formula; symmetry; system; theory; remark; result; experiment
Ga6Te3Se2S; -; sheet; PBE+D3; doubtful; electron affinity χ 3.91 eV; -
Al6Cu2Ru; P-3m1; neutral vacancy on the copper sublattice, 36-atom cell, from the pure elements; r2SCAN; -; E_f 1.00 eV; -
ordered W0.5Mo0.5Se2; P-6m2; -; rev-vdW-DF2; -; "calculated width of the largest electronic gap close to EF 0.855 eV; calculated electronic gap between occupied and empty levels 0.855 eV"; W0.5Mo0.5Se2 (monolayer, P63/mmc): optical gap = 1.63 eV (monolayer, 12 K, photoluminescence)
ordered AlSb0.5As0.5; P-4m2; sulfur substituting for arsenic, 1 in 8; PBEsol; -; "unit-cell parameter a 4.202 angstrom; lattice parameter c 5.851 angstrom; mean distance between the dopant and its 4 nearest neighbours 2.481 angstrom; per-atom volume change ΔV/V0 -0.697 %"; -
VSe2 (vanadium diselenide); P-3m1; chlorine substituting for selenium, 1 in 18; LDA; doubtful; net magnetic moment of the simulation cell (spin only) 0.000 μ_B; -
spinel Rh2MnO4; -; neutral vacancy on the oxygen sublattice, 28-atom cell; PBEsol; -; "mean outward relaxation of the nearest neighbours around the defect -0.140 angstrom; largest host-atom relaxation distance 0.254 angstrom"; -
Al3NPAs; Imm2; (010)-oriented surface, 7.4 Å film; HSE06@PBE; -; calculated Eg^dir 1.520 eV; -
AlCu2Ni; F-43m; (110)-oriented surface, 6.0 Å film; r2SCAN; -; electronic density of states near the Fermi level (within about 0.2 eV) 0.475 states/eV per atom; -
MoTiN2; P-6m2; -; r2SCAN; -; "unit-cell parameter a 2.861 angstrom; lattice parameter c 5.574 angstrom"; -
Cr2MgSe4; Fd-3m; -; PBEsol+U; -; max. atomic spin moment ms 3.397 μ_B; -
Ga; Cmce; (010) surface, 3.9 Å film; LDA; doubtful: it includes the strain energy of another functional's geometry; γ_surf 0.78 J/m2; Ga (Cmce): mean surface energy = 0.767 J/m² (283 to 293 K)
AlGaIn2N4; P3m1; -; PBE; -; volume 13.6 Å3/atom; -
SnPbO2; Imma; (110)-oriented surface, 7.9 Å film; LDA; -; calculated bandgap 1.36 eV; -
Sn2Cu2Ag; C2/m; (100)-oriented surface, 3.9 Å film; PBEsol; doubtful; electronic density of states near the Fermi level (within about 0.2 eV) 0.433 states/eV per atom; -
2H-tantalum disulfide; -; neutral vacancy on the sulfur sublattice, 24-atom cell, Ta-rich; PBE+D3(BJ); -; E_f 1.21 eV; -
TiTaC; R3m; (11-20) surface, 4.6 Å film; PBEsol; -; γ_surf 3.40 J/m2; -